* InF3 (R-3c): MS2 theoretical least direct gap 4.50 eV; vs experiment: band gap 8.2 eV
* Ba5In4Te4S7 (Imm2), on the r2SCAN+rVV10 structure: an optimally tuned hybrid with spin-orbit coupling theoretical least direct gap 2.51 eV; vs experiment: band gap 2.13 eV (optical absorption edge)
* Na2ZnGe2S6 (Cc): hybrid DFT (HSE06) (remark: it relaxed far from the starting structure) theoretical least direct gap 3.53 eV; vs experiment: band gap 3.25 eV
* ThO2 (Fm-3m): DFT (PBE) theoretical least direct gap 4.52 eV; vs experiment: band gap 5.5 eV (approximate)
* Na3MoO4Cl (P4/nmm), on the r2SCAN structure: HSE06 with spin-orbit coupling theoretical least direct gap 5.91 eV
* corundum-type Mg4Ta2O9 (P-3c1), on the r2SCAN structure: QSGW theoretical least direct gap 8.22 eV
* CaTiSiO5 (C2/c): vdW-DF2 theoretical least direct gap 2.91 eV
* cubic Ag2WO4: hybrid DFT (HSE06) theoretical least direct gap 3.37 eV; vs experiment: band gap 3.21 eV (powder, diffuse reflectance)
* CaAlSiN3 (Cc): DFT (LDA) theoretical least direct gap 3.29 eV; vs experiment: CaAlSiN3 (Cmc21): optical gap 5.3 eV (powder, absorption edge, approximate, diffuse reflection)
* Tl3AsSe3 (R3m), on the r2SCAN+rVV10 structure: QSGW with the vertex theoretical least direct gap 1.46 eV; vs experiment: band gap 1.3 eV
* antifluorite Na2S (Fm-3m): PBE0 theoretical least direct gap 4.19 eV
* half-Heusler HfCoSb: HSE06, corrected for spin-orbit coupling theoretical least direct gap 2.46 eV